DFT results

A two-dimensional crystal of HfZrSn$_{2}$Se$_{8}$ was studied in vdW-DF2 (remark: doubtful), where its work function equals 6.12 eV.

Within DFT-LDA, Pt$_{2}$Al$_{3}$ (P$\bar{3}$m1) (remark: doubtful: it includes the strain energy of another functional's geometry) is found to have a formation energy of -1.00 eV per atom. As measured, it has a formation enthalpy of -0.9846 eV/atom (quoted from the de Boer and Pretorius compilations).